Within PET-OMAD-S (machine-learned potential), Ba1 La2 Mg3 (No. 123) is found to have a mean atomic volume of 32.7 Å^3/atom.

Within PET-MAD-S 1.6 (machine-learned potential), Ag3Al (Cmmm) is found to have a mean atomic volume of 16.8 Å^3/atom.

Within r2SCAN meta-GGA, BeCd4Se3Te2 (Imm2) is found to have a mean atomic volume of 28.7 Å^3/atom.

TaVPd10 (C2/m) was studied in r2SCAN meta-GGA, where its mean atomic volume equals 14.9 Å^3/atom.

Within r2SCAN meta-GGA, RbCd2BO3BrCl (R3) is found to have a mean atomic volume of 26.4 Å^3/atom.

Within HSE03, Ni2B (I4/mcm) (-2% biaxial strain in the (001) plane) is found to have a mean atomic volume of 8.3 Å^3/atom. In the lab, unstrained Ni2B (I4/mcm) shows a volume of 8.82 Å³/atom (diffraction).

Within HISS, InGa3PSbAs2 (Pmm2) is found to have a mean atomic volume of 24.5 Å^3/atom.

Ag2 Au1 Co1 (No. 160) was studied in r2SCAN meta-GGA, where its mean atomic volume equals 16.0 Å^3/atom.

Within DFT (PBEsol), Ba2Sr2AsSbI2 (P2/m) is found to have a mean atomic volume of 39.6 Å^3/atom.

RuCuZnSn (F-43m) was studied in HSE06 hybrid DFT, where its mean atomic volume equals 15.0 Å^3/atom.

Within DFT (PBEsol), Mo1 Si1 Ti1 (No. 46) is found to have a mean atomic volume of 14.6 Å^3/atom.

Within PET-OMat-S+D3(BJ) (machine-learned potential), As1 Cd1 Ge1 P1 (No. 24) is found to have a mean atomic volume of 23.7 Å^3/atom.

Within DFT (PBEsol), Ba1 Be1 Ca1 Sb2 (No. 36) (+0.8% biaxial strain in the (100) plane) is found to have a mean atomic volume of 29.2 Å^3/atom.

C1 Te2 (No. 205) was studied in HSE06+D3, where its mean atomic volume equals 39.7 Å^3/atom.

Ge1 In1 Sb2 (No. 166) was studied in PET-OMat-S (machine-learned potential), where its mean atomic volume equals 26.8 Å^3/atom.

Within PET-MAD-S 1.6 (machine-learned potential), Fr2Tl3InCl6 (Amm2) is found to have a mean atomic volume of 37.2 Å^3/atom.